DFT results

* Ba$_{2}$HgS$_{5}$ (Pnma): vdW-DF2 formation energy -1.27 eV per atom
* alpha-FeP4 (P21/c): r²SCAN+D4 volume per atom 14.2 Å³/atom [measured: FeP4 (C2221): volume 14.13 Å³/atom (diffraction)]
* PbAlO(BO$_{3}$) (Pnma): LAK volume per atom 11.8 Å³/atom [measured: volume 11.33 Å³/atom (diffraction)]
* baghdadite (Ca$_{3}$ZrSi$_{2}$O$_{9}$): DFT-HSE06 (remark: of the electrons alone, at long wavelengths) real part of the refractive index 1.72, birefringence 0.0269 [measured: refractive index 1.67 (baghdadite, single crystal, at 589 nm, greatest principal value, natural, about 11% Ti on Zr site)]
* beta-MnB: AM05 volume per atom 8.0 Å³/atom [measured: volume 8.59 Å³/atom (300 K, diffraction)]
* cubic BaTiO$_{3}$: optB88-vdW computed band-gap energy 1.80 eV [measured: band gap 3.41 eV (thermal gap from high-temperature equilibrium conductivity (above 600 C), conductivity minimum vs PO2)]
* tetragonal Nb$_{5}$Ge$_{3}$: r²SCAN0 volume per atom 16.4 Å³/atom
* CoB (Pnma): HSE06+D3 volume per atom 7.2 Å³/atom [measured: volume 7.86 Å³/atom (diffraction)]